Computed values

Ga2TiO5 (C2/c), holes
functional: r²SCAN with spin–orbit coupling
thermoelectric power at 300 K and a carrier density of 1e+18 cm⁻³: 708 uV/K
thermoelectric power at 300 K and a carrier density of 1e+19 cm⁻³: 510 uV/K
thermoelectric power at 300 K and a carrier density of 1e+20 cm⁻³: 316 uV/K
thermoelectric power at 300 K and a carrier density of 1e+21 cm⁻³: 142 uV/K

BiGaO3 (R3c, No. 161), conduction electrons
functional: HSE06 with spin–orbit coupling
thermoelectric power at 900 K and a carrier density of 1e+18 cm⁻³: -679 uV/K
thermoelectric power at 900 K and a carrier density of 1e+19 cm⁻³: -481 uV/K
thermoelectric power at 900 K and a carrier density of 1e+20 cm⁻³: -286 uV/K
thermoelectric power at 900 K and a carrier density of 1e+21 cm⁻³: -112 uV/K

InAsO4·H2O (P-1, No. 2)
functional: r2SCAN meta-GGA
In root mean square displacement (1D RMSD) at 0 K: 0.035 Å
H root mean square displacement (1D RMSD) at 0 K: 0.141 Å
As root mean square displacement (1D RMSD) at 0 K: 0.035 Å
O root mean square displacement (1D RMSD) at 0 K: 0.062 Å

Ca2Nb2O7 (Fd-3m, No. 227), conduction electrons
functional: HSE06 with spin–orbit coupling
thermoelectric power at 300 K and a carrier density of 1e+18 cm⁻³: -505 uV/K
thermoelectric power at 300 K and a carrier density of 1e+19 cm⁻³: -309 uV/K
thermoelectric power at 300 K and a carrier density of 1e+20 cm⁻³: -136 uV/K
thermoelectric power at 300 K and a carrier density of 1e+21 cm⁻³: -51 uV/K

NASICON-type MgTi4(PO4)6, conduction electrons
functional: r²SCAN with spin–orbit coupling
remark: The electrons are so heavy that they may hop rather than move in bands, which the calculation assumes
thermoelectric power at 600 K and a carrier density of 1e+18 cm⁻³: -814 uV/K
thermoelectric power at 600 K and a carrier density of 1e+19 cm⁻³: -615 uV/K
thermoelectric power at 600 K and a carrier density of 1e+20 cm⁻³: -417 uV/K
thermoelectric power at 600 K and a carrier density of 1e+21 cm⁻³: -218 uV/K

CdGeP2 chalcopyrite
functional: r2SCAN meta-GGA
position of the strongest infrared absorption band: 345 cm^-1
intensity of the strongest IR band: 429 km/mol
total IR intensity: 1189 km/mol
highest polar LO phonon frequency: 393 cm^-1

PtS (P4_2/m, No. 84), for T = 600 K
functional: r2SCAN meta-GGA
phonon frequency below which 50% of the heat is carried: 59 cm^-1
phonon frequency below which 90% of the heat is carried: 129 cm^-1

0D Cs3Sb2I9
functional: r²SCAN+rVV10
F_vib(50 K): 8 meV per atom
F_vib(100 K): -6 meV per atom
F_vib(200 K): -49 meV per atom
F_vib(298 K): -105 meV per atom
F_vib(600 K): -321 meV per atom
F_vib(1000 K): -667 meV per atom

Bi2O3 (P6_3mc, No. 186)
functional: r2SCAN meta-GGA
refractive index n_⊥ for polarisation normal to c: 2.671
refractive index n_c (E ∥ c): 2.650
lab value: Bi2O3 (monoclinic, P21/c): refractive index 2.45 (at 589 nm, only one index listed)

L12 Ni3Cu
functional: r2SCAN meta-GGA
F_vib(50 K): 38 meV per atom
F_vib(100 K): 36 meV per atom
F_vib(200 K): 22 meV per atom
F_vib(298 K): -1 meV per atom
F_vib(600 K): -116 meV per atom
F_vib(1000 K): -328 meV per atom

BiRuO4 (Pc, No. 7), for T = 600 K
functional: r2SCAN meta-GGA
phononic part of the thermal conductivity: 1.6 W/(m K)
lattice thermal conductivity κ_pure of isotopically pure material: 1.6 W/(m K)
lattice thermal conductivity at a grain size of 100 nm: 1.4 W/(m K)
thermal diffusivity α (lattice only): 0.51 mm²/s
isochoric heat capacity per unit volume: 3.08 MJ/(m³ K)
heat-capacity-weighted anharmonic linewidth-to-frequency ratio in percent: 7.0

AsO2 (Pnma, No. 62), for T = 300 K
functional: r²SCAN+rVV10
size of cubic forces relative to harmonic forces in per cent for classical thermal motion: 15
percentage of the inverse lifetime of heat-carrying phonons due to four-phonon collisions: 17
off-diagonal contribution to lattice thermal conductivity in percent: 11

Ti3InN (Cmcm, No. 63)
functional: r2SCAN meta-GGA
rms displacement of Ti along the a axis at 298 K: 0.065 Å
square root of the b-axis mean-square displacement of Ti at 298 K: 0.070 Å
r.m.s. amplitude of thermal vibration of Ti along the c-axis at T = 298 K: 0.067 Å
rms displacement of In along the a axis at 298 K: 0.074 Å
square root of the b-axis mean-square displacement of In at 298 K: 0.068 Å
r.m.s. amplitude of thermal vibration of In along the c-axis at T = 298 K: 0.070 Å

Pt3Ga7 (Im-3m)
functional: r2SCAN meta-GGA
average phonon frequency of the Pt atoms: 114 cm^-1
average phonon frequency of the Ga atoms: 143 cm^-1

SrY2S4 (Pnma, No. 62), free holes
functional: r²SCAN with spin–orbit coupling
maximum PF/τ at 300 K: 5.0 ×10¹⁰ W/(m K² s)
maximum PF/τ at 600 K: 13 ×10¹⁰ W/(m K² s)
maximum PF/τ at 900 K: 21 ×10¹⁰ W/(m K² s)

MnSc2SnO6 (R3, No. 146)
functional: r²SCAN+U and HSE06
elastic stiffness C15: 1.1 GPa

Ca3AsN (Pnma, No. 62)
functional: r2SCAN meta-GGA
Ca root mean square displacement (1D RMSD) at 0 K: 0.054 Å
As root mean square displacement (1D RMSD) at 0 K: 0.047 Å
N root mean square displacement (1D RMSD) at 0 K: 0.057 Å

Mg3Zr2TiN6 (C2/m, No. 12)
functional: HSE06 hybrid DFT
electronic part of the relative permittivity (ε_el): 7.63
real part of the refractive index: 2.76
birefringence: 0.453
reflectance R (hν < E_g): 0.219
electronic polarizability α_e: 21.6 Å³ per formula unit

cubic perovskite CsSrF3, free holes
functional: r²SCAN with spin–orbit coupling
thermoelectric power at 300 K and a carrier density of 1e+18 cm⁻³: 842 uV/K
thermoelectric power at 300 K and a carrier density of 1e+19 cm⁻³: 643 uV/K
thermoelectric power at 300 K and a carrier density of 1e+20 cm⁻³: 446 uV/K
thermoelectric power at 300 K and a carrier density of 1e+21 cm⁻³: 252 uV/K

BaPdS2 (Cmcm)
functional: r²SCAN with spin–orbit coupling
remark: The undoped crystal's own electrons and holes change the coefficient by 10 μV/K or more up to 10¹⁸ per cm³ at 300 K, up to 10¹⁹ at 600 K and up to 10²⁰ at 900 K, and the second set's often at heavier doping and lower temperature too. Those values, of which some even have their sign reversed, hang on the gap, and on giving electrons and holes the same relaxation time. r2SCAN usually makes a gap too narrow. HSE06 gives these bands a gap of 1.19 eV
S_c (undoped, 300 K): 4 uV/K
S_c (undoped, 600 K): 11 uV/K
S_c (undoped, 900 K): -6 uV/K

L12 TiRh3
functional: r2SCAN meta-GGA
V/N: 13.9 Å^3/atom
lab value: volume 13.96 Å³/atom (diffraction)

Cd2(SO4)(OH)2 (C2/c, No. 15)
functional: r2SCAN meta-GGA
remark: without LO-TO splitting
top zone-centre optical mode: 3654 cm^-1

BaTa2N4 (Cc, No. 9), conduction electrons
functional: HSE06 with spin–orbit coupling
thermoelectric power at 300 K and a carrier density of 1e+18 cm⁻³: -631 uV/K
thermoelectric power at 300 K and a carrier density of 1e+19 cm⁻³: -434 uV/K
thermoelectric power at 300 K and a carrier density of 1e+20 cm⁻³: -248 uV/K
thermoelectric power at 300 K and a carrier density of 1e+21 cm⁻³: -103 uV/K

Sr2MgAsP (Cmc21)
functional: HSE06 hybrid DFT
electronic part of the relative permittivity (ε_el): 7.02
real part of the refractive index: 2.65
birefringence: 0.056
reflectance R (hν < E_g): 0.204
electronic polarizability α_e: 22.0 Å³ per formula unit